r2SCAN meta-GGA gives Nb3Pd in Cmmm, No. 65 an atomic volume of 17.1 A^3/atom.

r²SCAN+SOC gives Mg2ZrRh4Ge in P4/mmm, No. 123 an atomic volume of 15.0 A^3/atom.

PET-OMAD-S (machine-learned potential) predicts that YNbO4 in P2/c, No. 13 has an atomic volume of 12.0 A^3/atom. As measured, YNbO4 (C2/c) has a volume of 12.36 Å³/atom (diffraction).

HISS gives CoRuPd4Al6 in I4/mmm (remark: doubtful: the cells may be in different spin or electronic states, so their differences needn't come from the stated change) an atomic volume of 13.4 A^3/atom.